Computed values

With PBEsol, we obtain for ordered CdSe₀.₅Te₀.₅(100) surface (Pmn2₁, #31) (6.7 Å thick film) an ionization potential of 5.43 eV.
Calculations on PtMo₃S₄Te₄ (R3m, #160) with PBEsol yield a density of states within about 0.4 eV of the Fermi level of 0.350 states/eV per atom.
Calculations on substitutional Bi on the Ge site (Bi(Ge)) in Cu₂GeSe₃ (P31m, #157) (1 out of 6) with PBEsol yield a substitution energy of 0.03 eV.
With HSE06, we obtain for Zr₃Fe₂Si₄ (C2/m, #12) (remark: doubtful: it includes the strain energy of another functional's geometry) an energy of formation of -0.55 eV per atom.
Calculations on a neutral Y-on-Ca antisite in CaYSe2F (P4/nmm) (30-atom cell, from the pure elements) with SevenNet-0 (machine-learned potential) yield a defect formation energy of -0.86 eV.
With LDA, we obtain for Al₈Au(001) surface (I4/mmm, #139) (4.0 Å thick film) (remark: doubtful: it includes the strain energy of another functional's geometry) a surface energy of 1.08 J/m².
Calculations on a neutral Ti vacancy (next to 8 Ti) in Ti3Ag2 (I4/mmm) (25-atom cell) with optB88-vdW yield a density of states within about 0.4 eV of the Fermi level of 1.011 states/eV per atom.
With rMS-RPBEl, we obtain for substitutional Re on the Ga site (Re(Ga)) in α-Ga₂O₃ (1 out of 16) a net spin moment of the cell of 2.075 μB.
With PBEsol, we obtain for Ga₃AlAg₄Mg₄Ba₄ (R3m, #160) a density of states within about 0.4 eV of the Fermi level of 0.639 states/eV per atom and an energy of mixing from BaMgAgGa and BaMgAgAl in the R3m structure of 0.161 meV/atom.
Calculations on a neutral Cu-on-La antisite defect (Cu(La)) in CuLaCa₂ (P4mm, #99) (32-atom supercell) with PBEsol yield a density of states within about 0.4 eV of the Fermi level of 1.074 states/eV per atom.
With r2SCAN+D3(BJ), we obtain for Ga₄In₄Se₇Te (P1, #1) a lattice constant a of 3.916 Å, a lattice constant b of 6.783 Å and a lattice constant c of 17.18 Å.
Calculations on TaPdF₆ (C2/m, #12) with rVV10 yield a volume of 15.2 Å³ per atom.
Calculations on substitutional P on the N site (P(N)) (site 3 of 3) in W₅Nb₂C₂N₅ (P6̄m2, #187) (with 20% phosphorus) with mBEEF yield a density of states within about 0.4 eV of the Fermi level of 0.315 states/eV per atom.
Calculations on ordered In₀.₅Al₀.₅Se (C2/c, #15) with HSE06 yield a theoretical band gap of 0.96 eV.
Calculations on AlGa₂N₃ (Pm, #6) with HISS yield a theoretical widest gap near the Fermi level of 4.587 eV and a theoretical gap between filled and empty levels of 4.587 eV. Measurements on AlGa2N3 (alloy, P63mc) find a band gap of 4.09 eV (film, photoluminescence peak).
With PBEsol, we obtain for Pt₃CaP(100) surface (I4mm, #107) (8.0 Å thick film) a surface energy of 1.33 J/m².